DFT results

DD-RSH-CAM with spin-orbit coupling gives Cs3In2Cl9 in R-3c a calculated E_gap of 7.31 eV. r2SCAN+rVV10 predicts that KSnBr2F (001) in P2_1/m has a semi-local DFT electron affinity (EA) of 2.91 eV and a depth of the valence band maximum below the vacuum level in semilocal DFT of 6.14 eV. r²SCAN predicts that In2Te2S3 in Cm (spin-unpolarized) has a D_calc of 4.74 g/cm³ and a cohesive energy per atom of 3.04 eV atom⁻¹. r²SCAN gives Mg5Nb5O17 in Pnnm a V/N of 12.2 Å3/atom. r²SCAN gives BaZn2As2 in P-3m1 a calculated E_gap of 0.53 eV. Experimentally, BaZn2As2 (tetragonal ThCr2Si2-type (beta), I4/mmm) has a band gap of 0.23 eV (ceramic, four-probe dc conductivity). r²SCAN predicts that tetragonal SrMoO4 has a self-trapped hole level depth of 1.79 eV and an EST(h⁺) of 0.53 eV. r²SCAN predicts that CoPd2Te2 in Ibam (remark: the magnetic order is undecided) has a net magnetic moment μ of 0.00 Bohr magnetons per atom. r2SCAN+rVV10 gives ZrF4 in I4/mmm a D_calc of 4.22 g/cm³, a signed distance to the hull of all other phases (positive above) of 139 meV per atom and a cohesive energy per atom of 5.83 eV atom⁻¹. When ZrF4 (C2/c) is measured, the cohesive energy is 5.85 eV per atom (heats of formation). When ZrF4 (monoclinic, C2/c) is measured, the density is 4.54 g/cm³.